r2SCAN+U gives SrLaMnTaO6 (Pc) an atomic volume of 13 Å3/atom.
Measurements on B3BrO9Sr5 (C2221) find a volume of 14.71 Å³/atom (diffraction). r²SCAN gives B$_{3}$BrO$_{9}$Sr$_{5}$ (C222$_{1}$, #20) an atomic volume of 15 Å3/atom.
r²SCAN predicts that spinel zinc gallium oxide (Fd-3m, #227) has an atomic volume of 10 Å3/atom.
Experimentally, Ag2PO3F (C2/c) has a volume of 13.63 Å³/atom (293 K, diffraction). r²SCAN predicts that Ag2PO3F (C2/c) has an atomic volume of 13 Å3/atom.
r²SCAN predicts that In$_{3}$S$_{6}$Y (R3, #146) has an atomic volume of 23 Å3/atom.
r²SCAN predicts that CaO$_{6}$RuSrY (P2$_{1}$, #4) has an atomic volume of 13 Å3/atom.
r²SCAN gives BFe$_{4}$Lu (P6/mmm, #191) an atomic volume of 13 Å3/atom.
r²SCAN gives C14 Laves phase Fe$_{2}$Ta an atomic volume of 14 Å3/atom.
r²SCAN gives Ba$_{4}$O$_{18}$Sb$_{3}$Sr$_{2}$Y$_{3}$ (P1, #1) an atomic volume of 15 Å3/atom.
r²SCAN gives LuO$_{8}$P$_{2}$Y (I-4m2, #119) an atomic volume of 12 Å3/atom.
r²SCAN gives C$_{3}$Hf$_{2}$Ta$_{2}$ (C2/m, #12) an atomic volume of 13 Å3/atom.
r²SCAN predicts that C$_{4}$TaV$_{5}$ (C2/m, #12) has an atomic volume of 11 Å3/atom.
As measured, AsRhTi (Pnma) has a volume of 14.88 Å³/atom (diffraction). r²SCAN gives AsRhTi (Pnma, #62) an atomic volume of 15 Å3/atom.
r²SCAN gives B$_{4}$Co$_{3}$Fe (Pm, #6) an atomic volume of 8 Å3/atom.
In experiments on VH2 (Fm-3m), the volume is 6.49 Å³/atom (diffraction). r²SCAN predicts that VH$_{2}$ (vanadium dihydride) (I4/mmm, #139) has an atomic volume of 7 Å3/atom.
r²SCAN gives S$_{4}$Zr$_{3}$ (Cmmm, #65) an atomic volume of 20 Å3/atom.
r2SCAN+rVV10 gives rock-salt scandium monobismuthide an atomic volume of 27 Å3/atom.
r²SCAN predicts that NbO$_{4}$Ta (I4$_{1}$, #80) has an atomic volume of 12 Å3/atom.
HSE06+D3 predicts that Sr2(O2)F2 (C2/m) has an atomic volume of 15 Å3/atom.
In the lab, O9V5 (P-1) shows a volume of 10.09 Å³/atom (diffraction). r2SCAN+U+rVV10 gives Magnéli phase O$_{9}$V$_{5}$ an atomic volume of 10 Å3/atom.
r²SCAN gives Ho$_{3}$O$_{6}$Sc (R-3, #148) an atomic volume of 14 Å3/atom.
When MgCl2 (R-3m) is measured, the volume is 21.88 Å³/atom (diffraction). r²SCAN gives α-MgCl2 (R-3m) an atomic volume of 23 Å3/atom.
r²SCAN predicts that AgZnGaS3 (Cm) has an atomic volume of 21 Å3/atom.
r²SCAN predicts that YRuB2 (Pnma) has an atomic volume of 12 Å3/atom.
r²SCAN gives NbP (niobium monophosphide) (P-6m2, #187) an atomic volume of 16 Å3/atom.
OFR2 predicts that Fe$_{3}$Mo$_{2}$Si (P6$_{3}$/mmc, #194) has an atomic volume of 12 Å3/atom.
HSE06 gives orthorhombic copper zinc silicon selenide an atomic volume of 22 Å3/atom.
r2SCAN+rVV10 predicts that BaGa2Te4 (P4/nbm) has an atomic volume of 35 Å3/atom.
In the lab, BiSr2 (I4/mmm) shows a volume of 36.98 Å³/atom (diffraction). r²SCAN predicts that BiSr$_{2}$ (I4/mmm, #139) has an atomic volume of 40 Å3/atom.
r²SCAN gives DyFe2Al10 (Cmcm) an atomic volume of 15 Å3/atom.
r²SCAN gives K2SiAs2 (Ibam) an atomic volume of 30 Å3/atom.
r²SCAN predicts that Co2ZnSi (Fm-3m) has an atomic volume of 11 Å3/atom.